Calculated properties

We ran PBE on NbSb2 (C2/m) and found that its formation enthalpy is -0.3 eV atom⁻¹.
We ran optB86b-vdW on orthorhombic Ag1 S1 Tl1 (Pnma, No. 62) and found that its formation enthalpy is -0.2 eV atom⁻¹. In the lab, it shows a formation enthalpy of -72.91 kJ/mol (298 K, EMF).
When orthorhombic Ir1 La2 Si3 (Fmmm, No. 69) is calculated with PBE, the formation enthalpy is -0.9 eV atom⁻¹.
When orthorhombic Pd3 Ru3 Ta2 (Pmmm, No. 47) is calculated with r2SCAN, the formation enthalpy is -0.3 eV atom⁻¹.
We ran r2SCANh on beta-HfMo2O8 (C2/c, No. 15) and found that its formation enthalpy is -2.5 eV atom⁻¹.
When cubic Co2 Mn1 W1 (Fm-3m, No. 225) is calculated with r2SCAN, the formation enthalpy is -0.1 eV atom⁻¹.
When Pt3Au (Pm-3m) is calculated with r2SCAN+rVV10, the formation enthalpy is 0.0 eV atom⁻¹.
When LiLa2AsO6 (R-3) is calculated with r2SCAN, the formation enthalpy is -2.8 eV atom⁻¹.
We ran PBE on rhombohedral Ce2 Pd6 Zn11 (R-3m, No. 166) and found that its formation enthalpy is -0.5 eV atom⁻¹.
We ran r2SCAN+rVV10 on monoclinic Ba3 P14 (C2, No. 5) and found that its formation enthalpy is -0.5 eV atom⁻¹.
When triclinic Al2 Mn7 O10 (P1, No. 1) is calculated with r2SCAN+U, the formation enthalpy is -2.3 eV atom⁻¹.
When HfNiZn (P-62m) is calculated with PBE, the formation enthalpy is -0.4 eV atom⁻¹.
When tetragonal Li4 S4 Si1 (I-42m, No. 121) is calculated with r2SCANh, the formation enthalpy is -1.3 eV atom⁻¹.
When hexagonal Ba1 K1 Sb1 (P6_3/mmc, No. 194) is calculated with PBE, the formation enthalpy is -0.8 eV atom⁻¹.
We ran r2SCAN+rVV10 on monoclinic Mg(ClO4)2·2H2O (C2/m, No. 12) and found that its formation enthalpy is -0.8 eV atom⁻¹. Experiment gives it a formation enthalpy of -291.3 kcal/mol for Mg(ClO4)2(H2O)2, or -0.7431 eV/atom (298 K).
When Nd2NiO4 (I4/mmm) is calculated with r2SCAN+U, the formation enthalpy is -3.0 eV atom⁻¹.
When rhombohedral Au1 Ga1 O4 Zn2 (R3m, No. 160) is calculated with r2SCAN, the formation enthalpy is -1.3 eV atom⁻¹.
When BaCaPb (Pnma) is calculated with r2SCAN, the formation enthalpy is -0.8 eV atom⁻¹.
When tetragonal As2 Ir2 U1 (P4/nmm, No. 129) is calculated with PBE, the formation enthalpy is -0.4 eV atom⁻¹.
We ran r2SCAN on hexagonal S1 Sn1 (P6_3mc, No. 186) and found that its formation enthalpy is -0.4 eV atom⁻¹. In experiments on S1 Sn1 (Pnma), the formation enthalpy is -100.4 kJ/mol (298 K, marked uncertain).
We ran r2SCAN+U+rVV10 on tetragonal Cl5 Fe1 Rb3 (I422, No. 97) and found that its formation enthalpy is -1.9 eV atom⁻¹.
When tetragonal As4 Ca1 K1 Ru4 (P4/mmm, No. 123) is calculated with r2SCAN, the formation enthalpy is -0.6 eV atom⁻¹.
When cubic Ag1 F6 Ta1 (Fm-3m, No. 225) is calculated with r2SCAN, the formation enthalpy is -3.0 eV atom⁻¹.
When Y2Ru3Si (P63/mmc) is calculated with r2SCAN, the formation enthalpy is -0.5 eV atom⁻¹.